Computed values

GdBi2O4Cl in P4/mmm, -2% biaxial strain in the (001) plane by MACE-MPA-0 (machine-learned potential) -> cell volume per atom 17.2 A^3/atom [experimental value: unstrained GdBi2O4Cl (P4/mmm): volume 16.75 Å³/atom (diffraction)]
MnPt2PdCo2 in P4mm by PBEsol -> cell volume per atom 13.0 A^3/atom